r2SCAN predicts that Ga4MgY5 (space group P4/mmm, No. 123) has a formation energy of -0.55 eV/atom.

r2SCAN predicts that AgAu2In2 (space group Pmmn, No. 59) has a nearest neighbours (Au–In) of 2.75 Å and a nearest neighbours (Ag–Au) of 2.84 Å.

HSE06 predicts that Ca3CrN4 (space group Pbca, No. 61) has a calculated least direct gap of 2.65 eV and a calculated band gap with spin-orbit coupling of 2.65 eV.

r2SCAN predicts that NaSr2AlP3 (space group C2/m) has a gap slope with pressure of -13.2 meV/GPa, a calculated gap slope with log volume of 0.65 eV, a calculated least direct gap slope with log volume of 0.65 eV and a hydrostatic bulk modulus of 49.3 GPa.

r2SCAN gives CoGe2Y (space group Immm, No. 71) an interband ε2 (0.5 eV) of 44, an interband ε2 (0.75 eV) of 36, an interband ε2 (1 eV) of 28, an interband ε2 (1.25 eV) of 21, an interband ε2 (1.5 eV) of 18 and an interband ε2 (2 eV) of 16.

r2SCAN gives AlMnS4Zn (space group Imma, No. 74) a site moments (Mn) of 3.77 μB.

r2SCAN predicts that P6Sc5Y (space group C2/m, No. 12) has a reflectance (450 nm) of 39 %, a reflectance (550 nm) of 40 %, a reflectance (633 nm) of 41 % and a reflectance (650 nm) of 42 %.

r2SCAN gives LaRuSn2 (space group Cmcm, No. 63) a bulk modulus of 92 GPa.

r²SCAN+rVV10 predicts that C5H11F4N2P (space group P-1, No. 2) has an electrons per atom (filled shells, N 2p) of 3.1, a band centre from the valence band top (filled shells, N 2p) of -5.05 eV, an electrons per atom (filled shells, F 2p) of 5.6 and a band centre from the valence band top (filled shells, F 2p) of -4.87 eV.

r2SCAN predicts that Mo2NbV5 (space group I4/mmm, No. 139) has a unscreened plasma energy of free electrons of 6.89 eV, a lowest plasmon of 10.90 eV, a plasmonic quality −ε1/ε2 at 633 nm of 0.04, a sunlight absorbed by an opaque piece of 34 %, a daylight through a 10 nm film of 17 % and a width of hyperbolic range of 0.00 eV.

r²SCAN+rVV10 predicts that As2K8Te (space group Immm, No. 71) has a calculated band gap of 0.91 eV.

r²SCAN+U predicts that Ba3Mo2O8 (space group C2, No. 5) has a bulk over shear modulus of 2.33, a longitudinal sound speed of 4.05 km/s, a transverse sound speed of 2.11 km/s, a mean sound speed of 2.37 km/s, a Debye temperature of 274 K and a minimum lattice thermal conductivity of 0.70 W/(m K).

r²SCAN+rVV10 gives C14H15NO2S (space group P-1) a mean electron effective mass of 8.60 m_e.

r²SCAN+rVV10 gives Tl2PoBr6 (space group P21/c) a field gradient Vzz (Tl) of -3.36 ×10²¹ V/m², a field gradient's asymmetry (Tl) of 0.80, a field gradient Vzz (Po) of -1.53 ×10²¹ V/m² and a field gradient's asymmetry (Po) of 0.94.

r2SCAN gives LaScAu4Al2 (space group R-3m) an interband ε2 (3 eV) of 9.2 and an interband ε2 (5 eV) of 8.4.

HSE06 gives Bi2Cl9Tl3 (space group P321, No. 150) a calculated least direct gap of 4.09 eV, a calculated band gap with spin-orbit coupling of 2.77 eV and a calculated least direct gap with spin-orbit coupling of 2.99 eV.

r2SCAN predicts that MgPd4Au3 (space group I4/mmm) has an interband ε2 (3 eV) of 11 and an interband ε2 (5 eV) of 4.8.

r2SCAN predicts that InNbRh2 (space group P4/mmm, No. 123) has a volume of 16.1 Å³/atom.

r²SCAN+rVV10 gives MgTe (space group I4/m, No. 87) a volume of 39.0 Å³/atom. Experiment gives MgTe (P63mc) a volume of 32.42 Å³/atom (diffraction).

r2SCAN predicts that CuGeMn2S4 (space group I-42m, No. 121) has a states at the Fermi level per eV per atom of its element (Cu 3d) of 0.023, a states at the Fermi level per eV per atom of its element (Mn 3d) of 0.029, a states at the Fermi level per eV per atom of its element (Ge 4s) of 0.077, a states at the Fermi level per eV per atom of its element (Ge 4p) of 0.003 and a states at the Fermi level per eV per atom of its element (S 3p) of 0.038.

r2SCAN gives InLa4Mg3 (space group R-3m, No. 166) a unscreened plasma energy of free electrons of 2.45 eV, a least unscreened plasma energy over polarisations of 2.19 eV, a lowest plasmon of 10.53 eV, a plasmonic quality −ε1/ε2 at 633 nm of 0.21, a sunlight absorbed by an opaque piece of 41 % and a daylight through a 10 nm film of 23 %.

r²SCAN+rVV10 gives PdBi2 (space group I4/mmm) a states at the Fermi level of 0.42 per eV per atom.

r²SCAN+U gives Cs4O12PaU3 (space group Im-3m, No. 229) a calculated band gap with spin-orbit coupling of 2.03 eV.

r2SCAN gives Al6Ga12W (space group R-3, No. 148) a volume of 17.7 Å³/atom.